crystal, space group, system, functional, remark, result, experiment
monoclinic barium titanate, #6, "neutral vacant Ti site, 30 atoms per supercell", DFT-PBE, -, maximum local spin moment 0.415 μ_B, -
cubic Sr₂TiMnO₆, #225, -, DFT-PBEsol, not the ground state, maximum local spin moment 2.575 μ_B, -
cubic CdCuAl₄O₈, #216, -, DFT-PBEsol, -, maximum local spin moment 0.602 μ_B; alloy formation enthalpy from the Fd-3m parent compounds CuAl₂O₄ and CdAl₂O₄ 15.11 meV atom⁻¹, -
EuS, Fm-3m, "(110) surface, 6.1 Å film", HSE03, -, maximum local spin moment 6.739 μ_B, -
calcite-type chromium borate, -, -, vdW-DF-cx, -, maximum local spin moment 2.837 μ_B, -
germanium selenide, -, "Sb-on-Ge substitution in a sheet, substituted fraction x = 1/16", r²SCAN+rVV10, -, maximum local spin moment 0.176 μ_B, -
Co2AlO4, Imma, -, DFT-PBEsol, -, maximum local spin moment 2.352 μ_B, -
wolframite-type manganese molybdate, #13, -, DFT-PBEsol, not the ground state, maximum local spin moment 3.730 μ_B, -
rhombohedral Sr₂LaFeO₆, #148, -, WC, -, maximum local spin moment 2.440 μ_B, -
trigonal ordered Sc₀.₅In₀.₅N, #164, "neutral vacant Sc site (site 1 of 2), 36 atoms per supercell", DFT-PBEsol, -, maximum local spin moment 0.153 μ_B, -
CsCl-type CoFe, -, -, DFT-PBE, -, maximum local spin moment 2.837 μ_B, "ordered moment = 3 μB (B2, for Fe, ordered alloy, approximate value, polarised neutron diffraction)"
orthorhombic Hf₃SnO₈, #71, "neutral vacant Hf site (site 2 of 2), 24 atoms per supercell", mBJ, -, maximum local spin moment 0.774 μ_B, -
monoclinic YSc₂Al₂N₅, #12, "neutral vacant Sc site, 30 atoms per supercell", DFT-PBE, -, maximum local spin moment 0.100 μ_B, -
trigonal WMoSTe₃, #156, "Br-on-S substitution, at a (0001) biaxial strain of +2.4% (ordered structure's axes), site fraction 1/4", DFT-r2SCAN, -, maximum local spin moment 0.577 μ_B, -
hexagonal ordered Sn₁.₅Si₁.₅N₄, #174, "In-on-Si substitution, substituted fraction x = 1/6", DFT-r2SCAN, -, maximum local spin moment 0.180 μ_B, -
zinc-blende aluminum phosphide, -, "neutral vacant Al site, 54 atoms per supercell", PBE0, -, maximum local spin moment 0.301 μ_B, -
rhombohedral ferric oxide, #167, "(0001) slab, 4.4 Å thick film", DFT-HSE06, -, maximum local spin moment 3.502 μ_B, -
Al2TaVO8, Cm, "neutral O vacancy (site 7 of 8), 36-atom cell", DFT-PBEsol, doubtful, maximum local spin moment 0.859 μ_B, -
monoclinic La₂NiSnO₆, #14, "(010) slab, 8.7 Å thick film", DFT-PBE, -, maximum local spin moment 1.530 μ_B, -
NaRuO2, R-3m, -, DFT-PBE, -, maximum local spin moment 0.679 μ_B, -
cubic Co₄AlSiO₈, #216, -, HSE03, -, maximum local spin moment 2.772 μ_B, -
vanadium(III) bromide, -, atomically thin sheet, DFT-PBEsol, -, maximum local spin moment 1.903 μ_B, -
monoclinic Ni₃Cl₅Br, #8, "atomically thin sheet, 1L", rev-vdW-DF2, -, maximum local spin moment 1.424 μ_B, -
monoclinic MnC₂O₆, #14, "atomically thin sheet, 1L", r²SCAN+rVV10, -, maximum local spin moment 3.030 μ_B, -
VZr2NbO8, I-4, -, AM05, -, maximum local spin moment 1.742 μ_B, -
trigonal TiSn₂Se₆, #164, "In-on-Sn substitution, 12.5% In-doped", PBE+D3(BJ), -, maximum local spin moment 0.074 μ_B, -
rhombohedral MnBi₂Te₄, #166, "atomically thin sheet, 2-layer", DFT (LDA), -, maximum local spin moment 4.210 μ_B, -
orthorhombic ordered Zr₀.₂₅Ti₀.₇₅O₂, #21, "neutral Ti self-interstitial, 36 atoms per supercell", DFT-PBE, -, maximum local spin moment 0.337 μ_B, -
orthorhombic Ag₅PS₄Cl₂, #38, "Br-on-S substitution (4-fold site), substituted fraction x = 1/12", DFT-PBE, -, maximum local spin moment 0.291 μ_B, -
monoclinic CoC₂N₂S₂, #12, -, r²SCAN+rVV10, -, maximum local spin moment 0.906 μ_B, "ordered moment = 3.02 μB (for Co, 1.5 K, neutron powder diffraction)"
Bi2FeAlO6, R3, -, TPSS, -, maximum local spin moment 3.987 μ_B, -
orthorhombic chromium sulfide bromide, #59, "atomically thin sheet, 2-layer", r²SCAN+rVV10, -, maximum local spin moment 2.779 μ_B, -